DFT results

1. tetragonal Nb2TiN3 (I4/mmm, no. 139): PBEsol formation energy -1.5 eV per atom
2. tetragonal LaYAl2O6 (P4/mmm, no. 123), uniaxially strained by +1.6% along [001], zero transverse strain: PBE0@PBE calculated band gap 5.4 eV
3. cubic BaPbFeBiO6 (F-43m, no. 216), AFM stacking of FM (001) layers: r²SCAN largest spin moment on one atom 3.172 μB
4. SnAs2Se4, atomically thin sheet, in the unit cell of SnSc2Se4: rev-vdW-DF2 (remark: doubtful) ionization potential 5.2 eV
5. orthorhombic In4PAs2Sb (Amm2, no. 38): PET-OMat-S (machine-learned potential) volume 31 Å³ per atom
6. MnHgTe2 (R3m): LDA (remark: not the ground state) largest spin moment on one atom 4.672 μB
7. rhombohedral In3AlO6 (R3, no. 146): PBE (remark: doubtful) hole mass (harmonic mean over directions) 2.962 m_e
8. orthorhombic TiRuIr2O8 (Pmmm, no. 47), -1% (001) biaxial strain: MACE-MPA-0 (machine-learned potential) energy relative to the unstrained cell 3.382 meV/atom, mean in-plane stress, positive in tension -5.002 GPa
9. trigonal In5GaNAs5 (P3m1, no. 156): MACE-MPA-0 (machine-learned potential) (remark: without LO-TO splitting) highest zone-center phonon frequency 515 cm⁻¹
10. tetragonal Ti5C2N3 (I4/mmm, no. 139), +0.5% (110) biaxial strain: PET-MAD-S 1.6 (machine-learned potential) volume 10 Å³ per atom
11. GaAlSb2 (Cm), -1.6% uniaxial strain along [001]: PBE0@PBE calculated smallest direct gap 1.455 eV
12. cubic perovskite BaTiO3, +2.4% (111) biaxial strain: HSE06 calculated smallest direct gap 2.937 eV [experimental value: unstrained BaTiO3 (Pm-3m): band gap = 3.41 eV (thermal gap from high-temperature equilibrium conductivity (above 600 C), conductivity minimum vs PO2)]
13. MoReS2Se2 (P-6m2), -1.5% uniaxial strain along [11-20]: PBE+D3(BJ) lattice constant c 12.59 Å, density 7.848 g/cm³, mean distance to the nearest neighbour 2.463 Å, shortest distance from Mo to its first shell of neighbours 2.395 Å, longest distance from Mo to its first shell of neighbours 2.405 Å, mean transverse strain 0.306 %
14. BaSbBr (Fmmm): revPBE+D3(BJ) formation energy -1.4 eV per atom
15. cubic In4PAs3 (P-43m, no. 215): PBEsol (remark: without LO-TO splitting) highest zone-center phonon frequency 293 cm⁻¹
16. trigonal NbWSe4 (P-3m1, no. 164), -1.6% (0001) biaxial strain: r2SCAN+D3(BJ) volume 21 Å³ per atom
17. orthorhombic SrAl2TiO6 (Imm2, no. 44), at 3 GPa: PET-MAD-S 1.6 (machine-learned potential) volume 10 Å³ per atom
18. monoclinic Ir2Ni6GeSi7 (Pm, no. 6), +0.5% (001) biaxial strain: SevenNet-l3i5 (machine-learned potential) volume 13 Å³ per atom
19. trigonal InGa3Te4 (P3m1, no. 156): PET-MAD-S 1.6+D3(BJ) (machine-learned potential) elastic constant C44 10.82 GPa
20. MnCoGa2 (P4/mmm): PBEsol density 8.691 g/cm³, mean distance to the nearest neighbour 2.487 Å, lattice constant a 2.759 Å, lattice constant c 6.358 Å, mean distance from the Co site to its 8 nearest neighbours 2.457 Å
21. rhombohedral NiFe (R-3m, no. 166): PBEsol formation energy 0.0 eV per atom
22. rhombohedral Co2Cu3 (R-3m, no. 166), -1.5% (0001) biaxial strain: PBEsol lattice constant a 2.433 Å, lattice constant c 31.38 Å, density 9.553 g/cm³, mean distance to the nearest neighbour 2.433 Å, shortest distance from Cu to its first shell of neighbours 2.433 Å, longest distance from Cu to its first shell of neighbours 2.540 Å
23. Fe2SSe (P4/nmm), +1.5% biaxial strain in the (001) plane: rev-vdW-DF2 (remark: doubtful) calculated band gap 0.0 eV
24. orthorhombic Ba3B2N4 (P2_12_12_1, no. 19): PBE calculated band gap 2.5 eV
25. rutile-type SiO2: LDA volume 8 Å³ per atom [experimental value: volume = 7.77 Å³/atom (diffraction)]
26. orthorhombic HfZrSn2O8 (Pmmm, no. 47): LDA hole mass (harmonic mean over directions) 1.713 m_e
27. monoclinic Ir2CoAl3 (C2/m, no. 12), uniaxial [010] strain of -1.2%: PBEsol net magnetic moment 0.0 μB per atom
28. orthorhombic BGaAlP3 (Imm2, no. 44): MACE-MPA-0 (machine-learned potential) bulk modulus 87 GPa
29. trigonal Hf2Zr3TiN6 (P3m1, no. 156), -3.6% (0001) biaxial strain: PBEsol density of states within about 0.4 eV of the Fermi level 0.318 states/eV per atom, energy relative to the unstrained cell 47.20 meV/atom, mean in-plane stress, positive in tension -19.72 GPa
30. Fe6PtCo (P4/mmm), -3% biaxial strain in the (110) plane: PBEsol strain normal to the (110) plane 4.355 %
31. trigonal InGaP2 (P3m1, no. 156), P3m1 ordering, 38% unlike pairs: PBE+D3 (remark: doubtful: it includes the strain energy of another functional's geometry) energy relative to the P3m1 order with 25% unlike pairs -11.18 meV/atom
32. rhombohedral B6N5P (R3, no. 146), -1.2% (0001) biaxial strain: GLLB-SC hole mass (harmonic mean over directions) 0.752 m_e